With GGA-PBEsol, we obtain for Lu6Se5 (C2/m) a bulk modulus K of 84 GPa. With DD-r2SCANH, we obtain for SnSeO (P31) a calculated smallest valence-to-conduction band gap at the same k-point of 2.778 eV. With GGA-PBEsol, we obtain for Ru2Pt2Ni5 (C2/m) a total magnetic moment per atom of 0.1 μB/atom. Calculations on MnFe3PdNi5 (Pmm2) with r²SCAN (remark: doubtful: it relaxed to a cell whose proportions differ from the given one's by over 8%) yield a longitudinal acoustic velocity (polycrystalline average) of 5.570 km s⁻¹, a transverse acoustic velocity v_T in polycrystalline form of 2.849 km s⁻¹ and a Debye temperature from elastic wave velocities of 416.8 K. Calculations on CrPt5 (P4/mmm) (-1% biaxial strain in the (001) plane) with WC yield a mean density of states in a window of roughly ±0.2 eV centred on E_F of 1.181 states/eV per atom, a near-E_F spin polarization of 3.09 % and a highest spin magnetic moment among all atomic sites of 0.340 μB. With PET-OMAD-S (machine-learned potential), we obtain for V3PtB4 (Pmmm) (-1.5% biaxial strain in the (001) plane) a strain energy of 4.910 meV/atom and a direction-averaged in-plane stress σ_ip (positive for tension) of -5.705 GPa. Calculations on Ba5SrLa2In8 (I4/mmm) (+2% biaxial strain in the (100) plane) with r²SCAN yield a calculated E_gap of 0.0 eV. Calculations on Ti2Nb3Ru5 (P4/mmm) (+3% shear strain between [001] and [110]) with HISS yield a mean density of states in a window of roughly ±0.2 eV centred on E_F of 0.453 states/eV per atom, a strain energy of 4.660 meV/atom and a tangential stress of 3.313 GPa. With SCAN, we obtain for gold(I) oxide (Imma) (remark: doubtful: it includes the strain energy of another functional's geometry) a heat of formation of 0.2 eV atom⁻¹. With r²SCAN, we obtain for Hf6Zn4InPb (I4/mmm) an a-axis lattice constant of 4.360 Å, a unit cell dimension c of 24.28 Å, a calculated density of 11.91 g cm⁻³, an average nearest-neighbor distance ⟨d_NN⟩ of 2.884 Å, a minimum first-shell coordination distance d_min of Pb of 3.083 Å and a longest Pb–neighbour distance in the first coordination sphere of 3.220 Å. Calculations on digadolinium carbide (R-3m) (-3% uniaxial strain along [0001]) with PBEsol+U yield a mean density of states in a window of roughly ±0.2 eV centred on E_F of 0.554 states/eV per atom, an average Fermi velocity of 3.216 10⁵ m/s, a near-E_F spin polarization of -12.42 % and a highest spin magnetic moment among all atomic sites of 7.071 μB. Calculations on CsCl-type TiRu (-0.75% uniaxial strain along [111]) with MACE-MPA-0 (machine-learned potential) yield an average volume per atom of 15 Å^3/atom. Experimentally, unstrained TiRu (Pm-3m) has a volume of 14.47 Å³/atom (diffraction).